PBEsol run on lead titanate (No. 11) finished: mean electronic relative permittivity = 5.460, long-wavelength refractive index (mean over directions) = 2.337; vs lab value: PbTiO3 (P4mm): electronic permittivity = 6.25, refractive index = 2.668 (ceramic, at 633 nm, 300 K, ellipsometry)